First-principles data

With DFT (r2SCAN), we obtain for Ac2PH2Br [P-3m1] a volume of 23 Å³ per atom.
Calculations on LiAgS [F-43m, cubic] with HSEsol yield a volume of 17 Å³ per atom.
With hybrid DFT (HSE06), we obtain for SrCaSb [I4/mmm, tetragonal] a volume of 35 Å³ per atom.
With r²SCAN+SOC, we obtain for CdGaAlSeS2Te [P1, triclinic] a volume of 26 Å³ per atom.
Calculations on BiNO2F6 [Cmmm, orthorhombic] with SevenNet-l3i5+D3(BJ) (machine-learned potential) yield a volume of 15 Å³ per atom.
Calculations on SnSiGe2 [P3m1] (at 4.5 GPa) with DFT (r2SCAN) yield a volume of 23 Å³ per atom.
Calculations on Ba4Y3LuO10 [Cm, monoclinic] (-3% equibiaxial strain in (010)) with DFT (r2SCAN) yield a volume of 18 Å³ per atom.
Calculations on Al2SnGeSe3S [Cm] with OFR2 yield a volume of 23 Å³ per atom.
Calculations on Ti3Sn2S5Se5 [P3m1, trigonal] (pressure: 6 GPa) with r²SCAN+D3(BJ) yield a volume of 20 Å³ per atom.
With DFT (r2SCAN), we obtain for LaCdO2Br [I4mm, tetragonal] a volume of 22 Å³ per atom.
With r²SCAN+rVV10, we obtain for NiAlGa [Amm2] a volume of 15 Å³ per atom.
Calculations on Zn5Se4Te [Imm2, orthorhombic] with DFT (r2SCAN) yield a volume of 24 Å³ per atom.
With vdW-DF2, we obtain for SiC [Imm2, orthorhombic] (pressure: 15 GPa) a volume of 11 Å³ per atom. As measured, SiC (R3m) at ambient pressure has a volume of 10.35 Å³/atom (diffraction).
With rVV10, we obtain for InGaO2 [P3m1, trigonal] a volume of 15 Å³ per atom.
With PBEsol0, we obtain for Zn2SnGeAs4 [I-4, tetragonal] a volume of 23 Å³ per atom.
Calculations on NiPdZn2As2 [P-4m2, tetragonal] (+1.5% uniaxial strain parallel to [100]) with HSE12s yield a volume of 16 Å³ per atom.
With DFT (r2SCAN), we obtain for ZrAgPdAl [F-43m, cubic] a volume of 17 Å³ per atom.
Calculations on stannite Ag2ZnSnS4 with CAM-B3LYP yield a volume of 24 Å³ per atom.
Calculations on CaMoO4 [P2/c, monoclinic] with DFT (r2SCAN) yield a volume of 13 Å³ per atom. Experimentally, CaMoO4 (I41/a) has a volume of 12.99 Å³/atom (298 K, diffraction).
Calculations on TiAg [Pmma, orthorhombic] (-1.2% equibiaxial strain in (010)) with DFT (r2SCAN) yield a volume of 17 Å³ per atom. In experiments on unstrained TiAg (P4/mmm), the volume is 17.17 Å³/atom (diffraction).
Calculations on CaSbN [P21/m] with hybrid DFT (HSE06) yield a volume of 21 Å³ per atom.
With DFT (r2SCAN), we obtain for thortveitite (Sc2Si2O7) [C2/m] (+1% uniaxial strain along [001]) a volume of 12 Å³ per atom. When unstrained Sc2Si2O7 (C2/m) is measured, the volume is 11.47 Å³/atom (diffraction).
With DFT (PBEsol), we obtain for CaO [P63mc] a volume of 17 Å³ per atom. As measured, CaO (Fm-3m) has a volume of 13.97 Å³/atom (293 K, diffraction).
With TPSS, we obtain for Al3P2Sb [P3m1, trigonal] a volume of 23 Å³ per atom.